DFT results

| crystal | symmetry | expt. | method | remark | highest-frequency Γ mode without LO–TO splitting [1/cm] |
|---|---|---|---|---|---|
| CdCl2-type NiO2 | - | - | r²SCAN+U | without LO-TO splitting | 691 |
| rhombohedral TlBO3 | R-3c | - | HSE06 hybrid DFT | without LO-TO splitting | 1235 |
| wolframite InTaO4 | - | highest zone-centre phonon = 829 cm⁻¹ (powder, Raman scattering) | r2SCAN meta-GGA | without LO-TO splitting | 817 |
| tetragonal zircon BiVO4 | I41/amd | highest zone-centre phonon = 858 cm⁻¹ (Raman) | HSE06 hybrid DFT | without LO-TO splitting | 904 |
| monoclinic BaSiO3 | C2/c | - | r2SCAN meta-GGA | without LO-TO splitting | 1118 |
| monoclinic Ca3PbTi8F40 | Cm | - | PBE0 | without LO-TO splitting | 746 |
| cubic LaY3O6 | Ia-3 | - | HSE06 hybrid DFT | without LO-TO splitting | 576 |
| trigonal Mg4Mo2O9 | P-3c1 | - | r2SCAN meta-GGA | without LO-TO splitting | 778 |
| Ca2SiB2O7 | P-421m | - | r2SCAN meta-GGA | without LO-TO splitting | 1214 |
| BaTi4O9 | Pmmn | highest zone-centre phonon = 847 cm⁻¹ (polycrystal, 295 K, Raman) | r2SCAN meta-GGA | without LO-TO splitting | 884 |
| monoclinic La7Ag8GaO16 | Cm | - | B3LYP | without LO-TO splitting | 634 |
| orthorhombic BaSiN2 | Cmce | - | r2SCAN meta-GGA | without LO-TO splitting | 1077 |
| MgIn2O4 | P4122 | - | r2SCAN meta-GGA | without LO-TO splitting | 667 |
| monoclinic Hg3W2O9 | P21/m | - | HSE06 hybrid DFT | without LO-TO splitting | 1010 |
| trigonal AgAuSc2O4 | P-3m1 | - | r2SCAN meta-GGA | without LO-TO splitting | 697 |
| tetragonal spinel Zn2GeO4 | - | Zn2GeO4 (R-3): highest zone-centre phonon = 802 cm⁻¹ (micro-Raman) | HSE06 hybrid DFT | without LO-TO splitting | 733 |